Simulation summary

When Ag2SiSeTe2 (Cmc21) (-0.8% biaxial strain in the (100) plane) is calculated with PBEsol, the calculated minimum direct energy gap is 0.584 eV.

We ran GW (G0W0@PBEsol) on CsAgS₃ (cesium silver sulfide) (C2/c) (+2% biaxial strain in the (001) plane) and found that its calculated minimum direct energy gap is 3.053 eV.

When Ga₂ScAlO₆ (gallium scandium aluminum oxide) (C2/m) (on the lattice of Lu2ScAlO6) is calculated with SCAN, the calculated minimum direct energy gap is 1.343 eV.

When Be₂ZnSe₂Te (I4̄m2) is calculated with HSE06, the calculated minimum direct energy gap is 3.130 eV.

We ran HSE06+D3 on C6H6N4O2 (P-1) (-1.5% biaxial strain in the (001) plane) and found that its calculated minimum direct energy gap is 4.017 eV, its ΔE vs. the undeformed cell is 0.617 meV per atom and its average in-plane stress (σ_xx + σ_yy)/2 (tensile > 0) is -0.449 GPa.

We ran MS2 on Cd₃HgS₄ (cadmium mercury sulfide) (Amm2) and found that its calculated minimum direct energy gap is 0.884 eV.

We ran r²SCAN on LiAgAlGaS4 (I-4) and found that its calculated minimum direct energy gap is 3.005 eV.

When AuCuBi2O2S2 (P-4m2) is calculated with r2SCAN+D3(BJ), the calculated minimum direct energy gap is 0.882 eV.

We ran PBE0 on KCdCO3Cl (P-6m2) and found that its calculated minimum direct energy gap is 3.773 eV.

We ran mTASK on B₅AlN₄P₂ (R3) and found that its calculated minimum direct energy gap is 3.409 eV.

We ran rev-vdW-DF2 on HfClI3 (P63mc) (on the lattice of TiClI3) and found that its calculated minimum direct energy gap is 2.668 eV.

When Sr₂CaSe₃ (strontium calcium selenide) (Cmcm) (+3.38% shear strain between [001] and [010]) is calculated with TASK, the calculated minimum direct energy gap is 3.339 eV.

We ran sX-LDA on PbMgYTaO₆ (F4̄3m) and found that its calculated minimum direct energy gap is 4.426 eV.

We ran HSEsol on the Be-Zr-Ir-Al compound BeZrIrAl (F4̄3m) and found that its calculated minimum direct energy gap is 1.691 eV and its directionally averaged hole effective mass (harmonic mean) is 0.444 m₀.

Experimentally, MoSe2 (2H, P63/mmc) at ambient pressure has a smallest direct gap of 1.69 eV (single crystal, 77 K, A exciton series limit, E perpendicular to c, exciton absorption series). When molybdenum(IV) selenide (P6̄m2) (at 1.5 GPa) is calculated with DD-RSH-CAM, the calculated minimum direct energy gap is 2.075 eV and the median energy of optical excitations is 4.523 eV.

When indium(II) oxide (Immm) is calculated with mBJ, the calculated minimum direct energy gap is 1.910 eV.

When C₄H₁₀O (P1) (at 6 GPa) is calculated with HSE06+D3(BJ), the calculated minimum direct energy gap is 8.249 eV.

We ran LDA on RbMnSb (rubidium manganese antimonide) (P4/nmm) and found that its calculated minimum direct energy gap is 0.590 eV.

We ran DSH on AsN₉ (R3̄) and found that its calculated minimum direct energy gap is 6.262 eV.

When MgHgZn₃Te₅ (magnesium mercury zinc telluride) (Imm2) is calculated with HSE06, the calculated minimum direct energy gap is 1.662 eV.

When Cu₂C₂N₂TeSe (P3m1) is calculated with HLE16, the calculated minimum direct energy gap is 2.139 eV.

When MgGa₂SnN₄ (magnesium gallium tin nitride) (Pmm2) (on the lattice of MgSc2SnN4) is calculated with HSE06, the calculated minimum direct energy gap is 1.316 eV.

When MgScNO (Pbcm) (at 4.5 GPa) is calculated with HSE06, the calculated minimum direct energy gap is 2.757 eV.

We ran HSE06 on Cs₂Sn₂O₅ (cesium tin oxide) (C2/m) and found that its calculated minimum direct energy gap is 3.074 eV.

When Sc₄InGa₂N₇ (scandium indium gallium nitride) (R3̄m) (at 4.5 GPa) is calculated with r²SCAN, the calculated minimum direct energy gap is 1.954 eV.

When HgInTeI (P3m1) is calculated with SCAN, the calculated minimum direct energy gap is 1.019 eV.

We ran HSE06 on MgRuO₄ (magnesium ruthenium oxide) (I4₁/amd) and found that its calculated minimum direct energy gap is 2.034 eV, its largest single-site spin moment (m_max) is 1.074 μB and its median energy of optical excitations is 6.897 eV.

We ran r2SCAN+D3(BJ) on C4H5N3O5 (P-1) and found that its calculated minimum direct energy gap is 2.864 eV.

When Rb₂TeBr₂Cl₂I₂ (C2/m) (-1.5% uniaxial strain along [010]) is calculated with GW (G0W0@PBEsol), the calculated minimum direct energy gap is 3.628 eV.

When Sn3P4 (P-43m) (+1.6% biaxial strain in the (111) plane) is calculated with DD-RSH-CAM, the calculated minimum direct energy gap is 1.269 eV and the median energy of optical excitations is 4.043 eV.

As measured, BN (hexagonal (layered), P63/mmc) has a smallest direct gap of 6.42 eV (film, 300 K, photocurrent excitation spectroscopy). We ran rSCAN on h-boron nitride (P6₃/mmc) (-3.6% uniaxial strain along [1-100], other dimensions held) and found that its calculated minimum direct energy gap is 4.296 eV.

When InGa₄P₃Sb₂ (Imm2) (+1.6% uniaxial strain along [001], other dimensions held) is calculated with r²SCAN, the calculated minimum direct energy gap is 0.266 eV.